First-principles data

DFT-PBEsol run on SnSi5Ge6 (space group C2) finished: ΔHf = 0.03 eV/atom
DFT-PBEsol run on monoclinic ScBAl₂N₄ (space group Pm) finished: calculated E_gap = 2.02 eV
DFT-r2SCAN run on tetragonal ZrAlC₂ (space group P4/mmm) finished: density of electronic states g(E) within roughly 0.2 eV on either side of the Fermi level = 0.589 states/eV per atom, average Fermi velocity = 4.675 10⁵ m/s, G_VRH = 108.1 GPa, Hill Young's modulus EH = 274.3 GPa, second-order elastic constant C11 = 358.9 GPa, second-order elastic constant C12 = 130.1 GPa
PET-OMat-S (machine-learned potential) run on Ga3PAs2 (space group P3m1) finished: bulk modulus = 64 GPa
TPSS run on tetragonal K₃TaNb₂O₉ (space group P4/mmm) (remark: doubtful: it includes the strain energy of another functional's geometry) finished: ΔHf = -2.49 eV/atom
DFT-PBEsol run on rhombohedral MgLa₂TiO₆ (space group R-3) finished: average volume per atom = 12.0 A^3/atom [experimental value: MgLa2TiO6 (P21/c): volume 12.10 Å³/atom (diffraction)]
rVV10 run on orthorhombic AlB₂N₂P (space group Amm2) finished: ΔHf = -0.51 eV/atom
SCAN run on VWN2 (space group P-6m2) (remark: doubtful: it includes the strain energy of another functional's geometry) finished: ΔHf = -0.81 eV/atom